Formula  Symmetry  System  Functional  Remark  Result  experimental value
Gd3GaO (gadolinium gallium oxide)  Pm-3m  uniaxially strained by -2.4% along [001]  HSE12s  not the ground state  calculated electronic band gap 0.00 eV  -
HfSn2S2Se4  P3m1  -  rVV10  -  conduction-band effective mass 0.46 m₀  -
Ca2Li2HfSe5 (calcium lithium hafnium selenide)  C2/m  -  r2SCAN  -  ΔE_f -1.78 eV per atom  -
Cs2Ga2Br3Cl3  P1  -  LDA  doubtful: it includes the strain energy of another functional's geometry  ΔE_mix vs. P-1 CsGaCl3 and P-1 CsGaBr3 1.254 meV per atom  -
intermetallic PtCuAl  P-3m1  -  r2SCAN  -  a 4.253 angstrom; c-axis lattice parameter 5.219 angstrom; theoretical density 11.60 g/cm³; average nearest-neighbor distance ⟨d_NN⟩ 2.547 angstrom  -
CaCdO2 (calcium cadmium oxide)  R-3m  -  PET-OMAD-S (machine-learned potential)  without LO-TO splitting  top zone-centre optical mode 441 cm-1  -
SrCuPtGe2 (strontium copper platinum germanide)  I-4m2  -  PBEsol  -  DOS within ~0.2 eV of E_F 0.484 states/eV per atom; Drude ħω_p (rms average over x, y and z) 5.339 eV; free-carrier plasma energy in the ab plane 5.164 eV; Drude ħω_p (c-axis component) 5.674 eV; bulk resistivity × MFP, directional mean 12.16 10⁻¹⁶ Ω m²; ρλ figure of merit for basal-plane transport 11.91 10⁻¹⁶ Ω m²  -
IrPTe  Pca21  -  PBEsol  -  static k value 23.8  -
RbAuICl  R3m  -  SevenNet-0 (machine-learned potential)  -  wavenumber of the lowest-lying optical phonon at the Brillouin zone centre (negative if imaginary) 37.37 cm-1  -
intermetallic Sc2Mn2CoNi3  Fmmm  -  HSE06  without LO-TO splitting  top zone-centre optical mode 307 cm-1  -
PtNiSi (platinum nickel silicide)  P3m1  uniaxially strained by +2.4% along [1-100]  HSEsol  -  mean atomic volume 12.9 Å³/atom  -
BSi2Sb  I-42d  in the BSi2As lattice  r2SCAN  -  average nearest-neighbor distance ⟨d_NN⟩ 2.093 angstrom; mean bond length between the Sb site and its 4 nearest neighbours 2.493 angstrom  -
Hf2MoIn  P4/mmm  at 4 GPa  r2SCAN  -  a 3.423 angstrom; c-axis lattice parameter 6.616 angstrom; theoretical density 12.16 g/cm³; average nearest-neighbor distance ⟨d_NN⟩ 2.890 angstrom; minimum first-shell distance around Mo 2.845 angstrom; longest Mo–neighbour distance in the first coordination sphere 2.845 angstrom  -
kotulskite (palladium monotelluride)  -  -1.2% (10-10) biaxial strain  PET-MAD-S 1.6 (machine-learned potential)  without LO-TO splitting  top zone-centre optical mode 169 cm-1  -
Au2InGaTe4  I-42m  -  MACE-MPA-0 (machine-learned potential)  -  ΔE_f -0.26 eV per atom  -
Pd3Ge (palladium germanide)  I4/mcm  -  r2SCAN  -  a 5.443 angstrom; c-axis lattice parameter 8.038 angstrom; theoretical density 10.93 g/cm³; average nearest-neighbor distance ⟨d_NN⟩ 2.543 angstrom  -
Ba2AgCuS4 (barium silver copper sulfide)  P4/mmm  -  PBEsol  -  K_0 57 GPa  -
C15 NbCr2  Fd-3m  +1.5% biaxial strain in the (001) plane  r2SCAN  -  mean atomic volume 13.9 Å³/atom  unstrained NbCr2 (Fd-3m): volume = 14.13 Å³/atom (diffraction)
Na2HgSnS3Te  Cm  in the Ag2HgSnS3Te lattice  r2SCAN  -  average nearest-neighbor distance ⟨d_NN⟩ 2.499 angstrom; mean bond length between the Na site and its 4 nearest neighbours 2.676 angstrom  -
ScAuSe2  R3m  -  HLE17  -  calculated minimum direct energy gap 1.581 eV  -
Y2LuAlO6 (yttrium lutetium aluminum oxide)  R-3  -2% (10-10) biaxial strain  r2SCAN0+SOC  -  calculated minimum direct energy gap 6.887 eV  -
Cu2TeF6  P-31m  -  SevenNet-l3i5+D3(BJ) (machine-learned potential)  -  ΔE_f -1.57 eV per atom  -
intermetallic AgSn2  Fm-3m  under biaxial strain of +1.6% in the (111) plane, other dimensions fixed  r2SCAN+SOC  -  energy relative to the unstrained structure 4.786 meV per atom; average in-plane stress (tensile positive) 1.833 GPa  -
Sn3SeS5  R3  -  r2SCAN+D3(BJ)  -  harmonic average of the effective mass of holes over crystal directions 1.047 m₀  -